| compound | symmetry | system | measured | method | remark | result |
|---|---|---|---|---|---|---|
| trigonal ordered Cd$_{0.5}$Zn$_{0.5}$Se | P3m1 | - | Cd0.5Zn0.5Se (alloy, F-43m): band gap = 2.1 eV (experimental value quoted from Adachi's 2009 compilation) | rSCAN | - | calculated smallest direct gap 1.183 eV |
| monoclinic W$_7$Nb | C2/m | - | - | PBE | - | density 17.56 g/cm³; mean distance to the nearest neighbour 2.759 Å; lattice constant a 5.531 Å; lattice constant b 9.035 Å; lattice constant c 5.539 Å; β of the conventional cell 109.5 ° |
| hexagonal Hf$_3$Ti$_2$Ge$_3$ | P6$_3$/mcm | - | - | PBE | - | density of states within about 0.4 eV of the Fermi level 0.551 states/eV per atom |
| alpha-alumina | - | at 12 GPa | Al2O3 (corundum, R-3c) at ambient pressure: density = 3.99 g/cm³ (ruby); Al2O3 (sapphire, R-3c) at ambient pressure: a = 4.759 Å (single crystal) | PBEsol | - | lattice constant a 4.706 Å; lattice constant c 12.81 Å; density 4.135 g/cm³; mean distance to the nearest neighbour 1.834 Å; shortest distance from O to its first shell of neighbours 1.834 Å; longest distance from O to its first shell of neighbours 1.945 Å |
| monoclinic ordered Ta$_{0.5}$Nb$_{0.5}$Si$_2$ | P2 | - | - | PET-MAD-S 1.6 (machine-learned potential) | - | volume 14.4 Å³/atom |
| monoclinic ScIn$_4$AlN$_6$ | Cm | +1% uniaxial strain along [100] | - | PBE | - | volume 14.9 Å³/atom |
| monoclinic AgCrHfS$_4$ | P2/m | +1.6% uniaxial strain along [100] | - | HSE03 | - | calculated band gap 1.04 eV |
| monoclinic Ga$_2$Al$_2$SnO$_8$ | C2/m | +2% biaxial strain in the (001) plane, other dimensions held | - | PBEsol | doubtful | hole mass (harmonic mean over directions) 3.089 m_e |
| monoclinic RuPtNi$_2$Si$_4$ | Pm | -1.5% uniaxial strain along [100] | - | PET-MAD-S 1.6 (machine-learned potential) | - | energy relative to the unstrained cell 1.256 meV/atom; uniaxial stress, positive in tension -2.134 GPa |
| TiVGa5 | Pmc21 | - | - | PBE | - | calculated band gap 0.00 eV |
| Mg4Pt4NiSn6 | R3m | - | - | PBE | - | lattice constant a 4.473 Å; lattice constant c 55.07 Å |
| AlPS4 | I222 | - | - | HSE06 | - | calculated band gap 3.49 eV |